{"formula": "Lu₅Y₃O₁₂", "sg": "#24", "xc": "r2SCAN", "mean atomic volume [Å^3/atom]": 14.3}
{"formula": "KRh₂As₂", "sg": "#139", "xc": "r2SCAN", "mean atomic volume [Å^3/atom]": 21.4}
{"formula": "ZnIn₂GeN₄", "sg": "#121", "xc": "r2SCAN", "mean atomic volume [Å^3/atom]": 13.4}
{"formula": "RbZn(SO₄)Cl", "sg": "#14", "xc": "r2SCAN", "mean atomic volume [Å^3/atom]": 18.3, "expt.": "volume 18.04 Å³/atom (diffraction)"}
{"formula": "YbHCl", "sg": "#129", "xc": "r2SCAN", "mean atomic volume [Å^3/atom]": 16.2}
{"formula": "KAg₂NbSe₄", "sg": "#40", "xc": "r2SCAN+rVV10", "mean atomic volume [Å^3/atom]": 29.0}
{"formula": "Bi₂TeS₂", "sg": "#160", "xc": "r2SCAN+rVV10", "mean atomic volume [Å^3/atom]": 28.8}
{"formula": "Ba₂PN₃", "sg": "#2", "xc": "r2SCAN", "mean atomic volume [Å^3/atom]": 17.2}
{"formula": "Zr₂TiO₆", "sg": "#136", "xc": "r2SCAN", "mean atomic volume [Å^3/atom]": 12.0}
{"formula": "NiPdAu₂O₄", "sg": "#12", "xc": "r2SCAN+U", "mean atomic volume [Å^3/atom]": 12.5}
{"formula": "Sr₂Ru₃O₁₀", "sg": "#2", "xc": "r2SCAN", "mean atomic volume [Å^3/atom]": 13.3}
{"formula": "BaGa₂O₃S", "sg": "#44", "xc": "r2SCAN", "mean atomic volume [Å^3/atom]": 17.5}
{"formula": "ZnCN2", "sg": "R-3m", "xc": "r2SCAN", "mean atomic volume [Å^3/atom]": 10.6, "expt.": "ZnCN2 (I-42d): volume 13.16 Å³/atom (293 K, diffraction)"}
{"formula": "CrPSe₄", "sg": "#12", "xc": "r2SCAN+rVV10", "mean atomic volume [Å^3/atom]": 23.5}
{"formula": "Ba₃In₂O₅Cl₂", "sg": "#139", "xc": "r2SCAN", "mean atomic volume [Å^3/atom]": 18.9, "expt.": "volume 18.64 Å³/atom (diffraction)"}
{"formula": "Ag₆ZnF₈", "sg": "#148", "xc": "r2SCAN", "mean atomic volume [Å^3/atom]": 13.7}
{"formula": "Sr₁₉In₈N₇", "sg": "#225", "xc": "r2SCAN+rVV10", "mean atomic volume [Å^3/atom]": 27.7}
{"formula": "K₂CuP₄O₁₂", "sg": "#9", "xc": "r2SCAN", "mean atomic volume [Å^3/atom]": 13.7, "expt.": "volume 13.70 Å³/atom (diffraction)"}
{"formula": "Ag₂Zn₂F₇", "sg": "#227", "xc": "r2SCAN", "mean atomic volume [Å^3/atom]": 12.7}
{"formula": "B₂S₂O₉", "sg": "#5", "xc": "r2SCAN+rVV10", "mean atomic volume [Å^3/atom]": 10.4}
{"formula": "NiVF6", "sg": "P-1", "xc": "r2SCAN+U", "mean atomic volume [Å^3/atom]": 12.0}
{"formula": "Ba3Sc2O5F2", "sg": "I4/mmm", "xc": "r2SCAN", "mean atomic volume [Å^3/atom]": 15.9}
{"formula": "MgSn₂O₅", "sg": "#63", "xc": "r2SCAN", "mean atomic volume [Å^3/atom]": 13.0}
{"formula": "CrSnSbO₆", "sg": "#102", "xc": "r2SCAN+U", "mean atomic volume [Å^3/atom]": 11.2}